compound, symmetry, case, method, result, experimental value
Hf₂Nb₂TiC₅, I4mm, at 8 GPa, DFT (PBEsol), cell volume per atom 11.0 Å³ per atom, -
α′-Ag₃In, Pm3̄m, -, r2SCAN meta-GGA, cell volume per atom 18.4 Å³ per atom, volume = 17.79 Å³/atom (diffraction)
WC-type molybdenum monophosphide, -, -3% uniaxial strain along [11-20], DFT (PBEsol), DOS near EF (about ±0.2 eV) 0.367 states/eV per atom; average Fermi velocity 6.517 10⁵ m/s; strain energy per atom 12.15 meV/atom; uniaxial stress σ (positive in tension) -9.489 GPa, -
TaPt7Si8, Pm, -, MACE-MPA-0 (machine-learned potential), cell volume per atom 15.4 Å³ per atom, -